We ran HSE06+D3(BJ) on C36H32O4 (P-1) (at 2 GPa) and found that its theoretical direct gap Eg,dir is 4.151 eV. When TiSn3S8 (P3m1) is calculated with HSE06+D3(BJ), the theoretical direct gap Eg,dir is 1.482 eV. When Mg3Hg4Se7 (R3m) (R3m order with 29% unlike pairs) is calculated with B3LYP+SOC, the theoretical direct gap Eg,dir is 0.742 eV. When rock-salt cadmium monosulfide (Fm-3m) (at 7.5 GPa) is calculated with r2SCAN+SOC, the theoretical direct gap Eg,dir is 2.864 eV. Experimentally, CdS (hexagonal, P63mc) at ambient pressure has a band gap of 2.42 eV. We ran TPSSh on YAgSe2 (C2/m) (+1.5% biaxial strain in the (100) plane) and found that its theoretical direct gap Eg,dir is 2.583 eV. When ZnSiCl6 (R-3) (on the lattice of CdSiCl6) is calculated with DD-r2SCANH, the theoretical direct gap Eg,dir is 4.307 eV. We ran HSE06 on SnZnSi2O6 (R3) and found that its theoretical direct gap Eg,dir is 4.147 eV and its optical transition energy (median) is 10.02 eV. We ran LDA on SiH2F2 (C2/c) and found that its theoretical direct gap Eg,dir is 6.026 eV. We ran B1WC on LiAgSO4 (I-4) and found that its theoretical direct gap Eg,dir is 5.041 eV. When C14H16Sb2S6 (P-1) (at 4 GPa) is calculated with HSE06+D3(BJ), the theoretical direct gap Eg,dir is 1.065 eV. We ran HLE17 on PbCd3SeTe3 (Pmm2) ((001) biaxial strain, ε = +0.5%) and found that its theoretical direct gap Eg,dir is 2.075 eV. When BaMg2Si2O7 (C2/c) (under uniaxial strain of +2% in the [100] direction) is calculated with GW (G0W0@r2SCAN), the theoretical direct gap Eg,dir is 7.295 eV. When Rb4HfSe4 (I-42m) ((001) biaxial strain, ε = +0.75%) is calculated with RS-DDH, the theoretical direct gap Eg,dir is 4.365 eV. When CTe2 (Ibam) (started as C2/c) is calculated with HSE06, the theoretical direct gap Eg,dir is 0.743 eV. We ran r2SCAN+D3(BJ) on germanium(II) sulfide (GeS) (Imma) (at 6 GPa) (remark: doubtful: the gap is so narrow that the bands may be crossed or inverted) and found that its theoretical direct gap Eg,dir is 0.514 eV. In experiments on GeS (Pnma) at ambient pressure, the smallest direct gap is 1.6 eV (single crystal, room-temperature absorption). When ordered NaTa0.25Nb0.75N2 (P-4) is calculated with PBEsol, the theoretical direct gap Eg,dir is 2.491 eV.